Computed values

At the r2SCAN level, Sr3GeO [Pnma] shows an atomic volume of 25.9 Å³/atom. As measured, Sr3GeO (Pnma) has a volume of 25.73 Å³/atom (diffraction).
At the LDA level, Fe3Al [Fm-3m] (-2% biaxial strain in the (111) plane) (remark: doubtful) shows an atomic volume of 10.3 Å³/atom.
According to MS-B86bl, Rh2B3 [P6_3/mmc] has a ΔEf of -0.13 eV atom⁻¹.
According to r2SCAN, Lu2O3 [Cmcm] (under biaxial strain of -2% in the (010) plane) has a maximum first-shell bond length around lutetium of 2.629 Å and a lattice strain Δd/d0 of the (010) planes of 1.431 %.
According to MACE-MPA-0 (machine-learned potential), Al7Sb5As2 [R3m] has a bulk modulus B of 57 GPa.
According to HSE06, Sc2AsTe [R-3m] (+1% uniaxial deformation along [11-20]) has an atomic volume of 22.8 Å³/atom.
At the PBEsol level, HfSiO4 [Cmmm] shows a ΔEf of -3.06 eV atom⁻¹. In the lab, HfSiO4 (hafnon (zircon structure), I41/amd) shows a formation enthalpy of -2050.6 kJ/mol (298 K, drop solution calorimetry).
At the PET-MAD-S 1.6 (machine-learned potential) level, Hf2IrPtCu2Al2 [P4mm] shows a configurational energy (P-4m2 ordering taken as zero) of 92.82 meV atom⁻¹.